{"formula": "ordered Si0.5Ge0.5", "sg": "P-3m1, #164", "case": "biaxial ε∥ = +3%, (0001) plane", "xc": "PET-OMAD-S (machine-learned potential)", "lowest optical phonon frequency at Γ (imaginary shown as negative) [1/cm]": 47.33}
{"formula": "ScSn3Ge4", "sg": "Pm-3m, #221", "xc": "LDA", "lowest optical phonon frequency at Γ (imaginary shown as negative) [1/cm]": -59.04}
{"formula": "Sr2HfRuO6", "sg": "I4/m, #87", "xc": "RPBE", "lowest optical phonon frequency at Γ (imaginary shown as negative) [1/cm]": -41.25}
{"formula": "HfPdSi", "sg": "Pnma, #62", "case": "at p = 5 GPa", "xc": "PET-MAD-S 1.6+D3(BJ) (machine-learned potential)", "lowest optical phonon frequency at Γ (imaginary shown as negative) [1/cm]": 114.4}
{"formula": "ordered Cd0.5Hg0.5S", "sg": "P3m1, #156", "case": "uniaxial strain ∥ [0001]: +1%", "xc": "Stillinger-Weber (force field)", "lowest optical phonon frequency at Γ (imaginary shown as negative) [1/cm]": 74.21}
{"formula": "2H-CuInO2", "sg": "P63/mmc", "case": "+3% uniaxial strain along [0001]", "xc": "PBE", "lowest optical phonon frequency at Γ (imaginary shown as negative) [1/cm]": 44.09}
{"formula": "cubic perovskite potassium cadmium fluoride", "lab value": "KCdF3 (Pnma): refractive index 1.46 (at 589 nm)", "xc": "PBE", "lowest optical phonon frequency at Γ (imaginary shown as negative) [1/cm]": -31.09, "average high-frequency dielectric constant": 2.303, "n∞ (orientational average)": 1.518, "optical birefringence (extraordinary minus ordinary)": 0.000}
{"formula": "InGaAs2", "sg": "P3m1", "xc": "PBEsol", "lowest optical phonon frequency at Γ (imaginary shown as negative) [1/cm]": 43.16}
{"formula": "ordered MnS0.5Se0.5", "sg": "P3m1, #156", "xc": "MACE-MPA-0 (machine-learned potential)", "lowest optical phonon frequency at Γ (imaginary shown as negative) [1/cm]": 35.29}
{"formula": "tin dioxide", "sg": "P42/nmc, #137", "lab value": "SnO2 (P42/mnm): electronic permittivity 4.05 (average over crystal directions); SnO2 (cassiterite, P42/mnm): refractive index 2.029 (single crystal, at 589 nm, mean of principal indices)", "xc": "PBE", "remark": "doubtful", "lowest optical phonon frequency at Γ (imaginary shown as negative) [1/cm]": 35.25, "average high-frequency dielectric constant": 6.117, "n∞ (orientational average)": 2.473}
{"formula": "ZrCo3B2", "sg": "P6/mmm", "case": "-1% uniaxial strain along [11-20]", "xc": "PET-OMAD-S (machine-learned potential)", "lowest optical phonon frequency at Γ (imaginary shown as negative) [1/cm]": 136.4}
{"formula": "WTaCo6", "sg": "P-6m2", "xc": "EAM (force field)", "lowest optical phonon frequency at Γ (imaginary shown as negative) [1/cm]": 41.42}
{"formula": "Sr3HfZr2O9", "sg": "P4/mmm, #123", "xc": "CHGNet 0.3.0 (machine-learned potential)", "lowest optical phonon frequency at Γ (imaginary shown as negative) [1/cm]": 20.40}
{"formula": "CaMg2Sb2", "sg": "P-3m1, #164", "case": "biaxial ε∥ = +0.75%, (0001) plane", "xc": "PBEsol", "lowest optical phonon frequency at Γ (imaginary shown as negative) [1/cm]": 76.69}
{"formula": "Sc2YGa3N6", "sg": "Pm", "xc": "MACE-MPA-0 (machine-learned potential)", "lowest optical phonon frequency at Γ (imaginary shown as negative) [1/cm]": -159.1}
{"formula": "Fe3Ag3Se4", "sg": "Cm, #8", "xc": "PET-OMat-S (machine-learned potential)", "lowest optical phonon frequency at Γ (imaginary shown as negative) [1/cm]": 36.14}
{"formula": "silicon", "sg": "C2/m, #12", "case": "biaxial ε∥ = +0.8%, (001) plane", "xc": "PBEsol", "lowest optical phonon frequency at Γ (imaginary shown as negative) [1/cm]": 76.18}
{"formula": "NaLaRuTaO6", "sg": "F-43m, #216", "xc": "CHGNet 0.3.0 (machine-learned potential)", "lowest optical phonon frequency at Γ (imaginary shown as negative) [1/cm]": -226.6}
{"formula": "magnesium germanium nitride", "sg": "R-3m, #166", "case": "ε_biax = +2% in the (0001) plane, all other strains zero", "xc": "MACE-MPA-0+D3(BJ) (machine-learned potential)", "lowest optical phonon frequency at Γ (imaginary shown as negative) [1/cm]": 181.0}
{"formula": "NiPtAgAl", "sg": "P4mm", "xc": "SevenNet-l3i5 (machine-learned potential)", "remark": "doubtful: it relaxed to a cell whose proportions differ from the given one's by over 8%", "lowest optical phonon frequency at Γ (imaginary shown as negative) [1/cm]": 78.97}
{"formula": "ordered AlSe0.5S0.5", "sg": "P-6m2, #187", "case": "biaxial ε∥ = +1.6%, (0001) plane", "xc": "PBE+D3(BJ)", "lowest optical phonon frequency at Γ (imaginary shown as negative) [1/cm]": 26.54}
{"formula": "Ag2InScO4", "sg": "P-3m1", "xc": "MACE-MPA-0 (machine-learned potential)", "lowest optical phonon frequency at Γ (imaginary shown as negative) [1/cm]": 34.00}
{"formula": "CdSbS2Br", "sg": "C2/m, #12", "case": "uniaxial strain ∥ [100]: -1.5%", "xc": "r2SCAN", "lowest optical phonon frequency at Γ (imaginary shown as negative) [1/cm]": 26.85, "average high-frequency dielectric constant": 7.326, "n∞ (orientational average)": 2.707}
{"formula": "LiRuN", "sg": "P63mc, #186", "case": "biaxial ε∥ = +2.4%, (0001) plane", "xc": "SevenNet-0 (machine-learned potential)", "lowest optical phonon frequency at Γ (imaginary shown as negative) [1/cm]": 35.21}
{"formula": "PbBi2SnO6", "sg": "R3, #146", "xc": "MACE-MPA-0 (machine-learned potential)", "lowest optical phonon frequency at Γ (imaginary shown as negative) [1/cm]": 64.38}
{"formula": "matlockite (PbFCl)", "xc": "r2SCAN", "lowest optical phonon frequency at Γ (imaginary shown as negative) [1/cm]": 45.53}
{"formula": "Cs2PdC2", "sg": "P-3m1, #164", "case": "at p = 2 GPa", "xc": "PBE+rVV10L", "lowest optical phonon frequency at Γ (imaginary shown as negative) [1/cm]": 30.06}
{"formula": "nickel disilicide", "sg": "Fm-3m, #225", "case": "-3% [110] uniaxial strain, lateral dimensions fixed", "xc": "PET-MAD-S 1.6 (machine-learned potential)", "lowest optical phonon frequency at Γ (imaginary shown as negative) [1/cm]": 331.1}
{"formula": "In2GaSb3", "sg": "Imm2, #44", "xc": "r2SCAN", "lowest optical phonon frequency at Γ (imaginary shown as negative) [1/cm]": 43.12}
{"formula": "KCoSe2", "sg": "C2/c, #15", "xc": "MACE-MPA-0 (machine-learned potential)", "remark": "not the ground state", "lowest optical phonon frequency at Γ (imaginary shown as negative) [1/cm]": 43.73}
{"formula": "ordered Sn0.25Ge0.75", "sg": "P3m1, #156", "case": "under +3% shear between [1-100] and [11-20]", "xc": "PET-MAD-S 1.6 (machine-learned potential)", "lowest optical phonon frequency at Γ (imaginary shown as negative) [1/cm]": 39.24}
{"formula": "Si2CGe", "sg": "I-42d", "case": "+2% biaxial strain in the (001) plane", "xc": "LDA", "lowest optical phonon frequency at Γ (imaginary shown as negative) [1/cm]": 155.4}